Simulation summary

We ran MACE-MPA-0 (machine-learned potential) on rutile stannic oxide and found that its V/N is 13 Å^3/atom. In the lab, SnO2 (P42/mnm) shows a volume of 11.92 Å³/atom (diffraction). We ran rev-vdW-DF2 on lithia (Li2O) (Pn-3m, no. 224) and found that its V/N is 12 Å^3/atom. Experiment gives Li2O (Fm-3m) a volume of 8.18 Å³/atom (diffraction). We ran GGA-PBEsol on NaAuCl2 (Amm2, no. 38) (P = 3 GPa) and found that its V/N is 19 Å^3/atom. When HfGeZr2O8 (P1, no. 1) is calculated with GGA-PBE, the V/N is 12 Å^3/atom. When SrCdOsO4 (I4mm, no. 107) is calculated with r²SCAN, the V/N is 13 Å^3/atom. We ran GGA-PBE on GdLuO3 (P3m1, no. 156) and found that its V/N is 14 Å^3/atom. We ran GGA-PBEsol on SnGe2Se2Te (P-3m1, no. 164) and found that its V/N is 24 Å^3/atom. We ran GFN1-xTB (tight binding) on Ga7AlP3As5 (Cm) and found that its V/N is 23 Å^3/atom. We ran GGA-PBE on GeSi4C4Sn (Imm2) (-1% biaxial strain in the (001) plane) and found that its V/N is 13 Å^3/atom. When WMoO6 (Pmm2, no. 25) ((010)-plane biaxial strain: -2%) is calculated with GGA-PBEsol, the V/N is 13 Å^3/atom. We ran SevenNet-0 (machine-learned potential) on PbRu2SnO6 (P4/mmm, no. 123) and found that its V/N is 13 Å^3/atom. When Ba2TiSnO6 (P4/mmm, no. 123) (under uniaxial strain of +1.2% in the [001] direction) is calculated with GGA-PBE, the V/N is 14 Å^3/atom. When gallium (Ga) (Cmce, no. 64) is calculated with DFT-LDA, the V/N is 19 Å^3/atom. Measurements on it find a volume of 19.59 Å³/atom (diffraction). When Si5C3 (Pm, no. 6) is calculated with GGA-PBEsol, the V/N is 13 Å^3/atom. When SnSe2 (P42/mnm) is calculated with GGA-PBEsol, the V/N is 27 Å^3/atom. Measurements on SnSe2 (P-3m1) find a volume of 25.73 Å³/atom (diffraction). We ran GGA-PBEsol on AgCuTl2S4 (I-4, no. 82) and found that its V/N is 23 Å^3/atom.